rhombohedral ordered NbGa0.5Al1.5 in R-3m, No. 166 | BEEF-vdW | B0: 141 GPa
trigonal Sn2In3Ag4Sb in P3m1, No. 156 | MS0 (remark: doubtful: it includes the strain energy of another functional's geometry) | ΔHf: -0.04 eV atom⁻¹
CaBe2Ge2-type Ir2YSi2, -2.4% uniaxial strain along [001] | vdW-DF-C09 | calculated E_gap: 0.00 eV [measured: unstrained Ir2YSi2 (P4/nmm): band gap = 0 eV (a metal, no gap)]
orthorhombic PdAu2Ta in Pmmn, No. 59 | r²SCAN | ρ: 17.04 g/cm³ | average nearest-neighbor distance ⟨dNN⟩: 2.763 angstrom | unit-cell edge length a: 4.676 angstrom | lattice parameter b: 5.844 angstrom | c: 4.859 angstrom | average of the 12 shortest interatomic distances from the Au site: 2.870 angstrom
Sr2WAgO6 in C2/m, +2.4% uniaxial strain along [001] | r²SCAN | unit-cell edge length a: 10.27 angstrom | lattice parameter b: 5.542 angstrom | c: 5.784 angstrom | ρ: 6.738 g/cm³ | average nearest-neighbor distance ⟨dNN⟩: 2.059 angstrom | minimum first-shell distance around Sr: 2.472 angstrom
rhombohedral Al4CuNi2 in R-3m, No. 166 | MACE-MPA-0 (machine-learned potential) | ΔHf: -0.28 eV atom⁻¹
rhombohedral ordered NaSbSe0.5S1.5 in R-3m, No. 166 | GGA-PBEsol | electron effective mass m*: 0.21 m0
triclinic Ga2CaSr2P4 in P1, No. 1, +1% uniaxial strain along [100] | GGA-PBEsol | directional harmonic mean hole mass ⟨1/mh*⟩⁻¹: 0.306 m0 | strain energy per atom: 0.384 meV per atom | uniaxial stress (+ tensile, − compressive): 0.582 GPa
RuN3O3Br in P63mc | r2SCAN+rVV10 (remark: doubtful: it includes the strain energy of another functional's geometry) | ΔHf: -0.16 eV atom⁻¹
La6MoO12 in R-3 | PET-OMat-S (machine-learned potential) | polycrystalline shear modulus in the Voigt-Reuss-Hill approximation: 53.57 GPa | Hill-averaged Young's modulus: 139.9 GPa | C11: 192.3 GPa | C12: 88.45 GPa | C13: 80.10 GPa | C33: 196.6 GPa
orthorhombic AlPt2Mn in Cmmm, No. 65, +2% biaxial strain in the (010) plane | GGA-PBEsol (remark: not the ground state; doubtful) | magnetocrystalline anisotropy K per atom (K > 0 for an easy axis): -0.198 meV per atom | E_MCA/V (easy axis positive): -2.199 MJ/m³
tetragonal ordered Ba0.5Sr0.5AuSBr in P4mm, No. 99 | PET-MAD-S 1.6 (machine-learned potential) | C11: 17.74 GPa | C12: 37.58 GPa | C13: 11.49 GPa | C33: 50.77 GPa | C44: -3.23 GPa